Experimentally, AgI (P63mc) has a volume of 34.03 Å³/atom (diffraction). iodargyrite (silver iodide) was studied in PW91, where its atomic volume equals 35.9 Å³/atom.
L10 titanium aluminide was studied in r2SCAN meta-GGA, where its atomic volume equals 16.1 Å³/atom.
zinc-blende GaSb (F-43m) (at 8 GPa) was studied in PET-MAD-S 1.6 (machine-learned potential), where its atomic volume equals 25.6 Å³/atom.
Within DFT-LDA, Au₂PdSn intermetallic (No. 187) is found to have an atomic volume of 19.8 Å³/atom.
Within r2SCAN meta-GGA, Nb₂RuCu intermetallic (No. 139) is found to have an atomic volume of 15.2 Å³/atom.
the sodium lithium iodide NaLi₃I₄ (No. 221) was studied in PBE+D3, where its atomic volume equals 28.2 Å³/atom.
B3 beryllium selenide was studied in DFT (PBEsol), where its atomic volume equals 16.9 Å³/atom.
Within DFT (PBEsol), the zirconium tantalum nitride ZrTaN₂ (No. 187) is found to have an atomic volume of 11.0 Å³/atom.
Within MACE-MPA-0 (machine-learned potential), Ru₂GeHf (No. 123) is found to have an atomic volume of 15.3 Å³/atom.
When unstrained ZrN (Fm-3m) is measured, the volume is 11.99 Å³/atom (diffraction). rock salt zirconium nitride (+1.2% biaxial strain in the (001) plane) was studied in DFT (PBEsol), where its atomic volume equals 12.0 Å³/atom.
TiTaNb₂ intermetallic (No. 225) was studied in r2SCAN meta-GGA, where its atomic volume equals 17.7 Å³/atom.
Within DFT (PBE), NiI (Fm-3m) is found to have an atomic volume of 20.5 Å³/atom.